Calculated properties

crystal	space group	case	experiment	functional	remark	result
wurtzite MgSe	P63mc	-4.5% biaxial strain in the (10-10) plane	-	PBEsol	without LO-TO splitting	highest optical phonon frequency at Γ 300 1/cm
tetragonal Bi2O2Se	#139	-	volume = 18.49 Å³/atom (diffraction)	PBEsol	-	volume per atom 18.2 Å3/atom
NaCl-type CuO	-	-	CuO (C2/c): volume = 10.13 Å³/atom (diffraction)	rVV10	-	volume per atom 9.7 Å3/atom
rhombohedral BN	-	+2% uniaxial strain along [11-20]	unstrained BN (F-43m): volume = 5.91 Å³/atom (diffraction)	GFN1-xTB (tight binding)	-	volume per atom 9.4 Å3/atom
orthorhombic Ta5Pt	#65	-	-	WC	-	N(E) within ~0.2 eV of E_F 0.754 states/eV per atom
triclinic V2O5	#2	at 3 GPa	V2O5 (orthorhombic, Pmmn) at ambient pressure: band gap = 2.24 eV (semiconducting state, below transition temperature)	evGW0@r2SCAN	-	computed band gap E_g 3.59 eV
monoclinic NaLa2TaS3O3	#7	-	-	r2SCAN	-	static dielectric constant ε_0 21.7
orthorhombic MoCu5	#65	-	-	r2SCAN-L	-	N(E) within ~0.2 eV of E_F 0.531 states/eV per atom
tetragonal ordered RuNiGe0.5Si0.5	#99	-	-	HSE06	-	E_f -0.42 eV per atom
monoclinic Pb2HgSnSe4	#10	-	-	MACE-MPA-0 (machine-learned potential)	without LO-TO splitting	highest optical phonon frequency at Γ 136 1/cm
tetragonal CoAgNi4Ga2	#139	-	-	r2SCAN+rVV10	-	magnetic moment per atom 0.28 μ_B/atom
trigonal TeAsI	#156	-	-	LDA (VWN)	-	directional harmonic mean hole mass ⟨1/m_h*⟩⁻¹ 0.496 m_e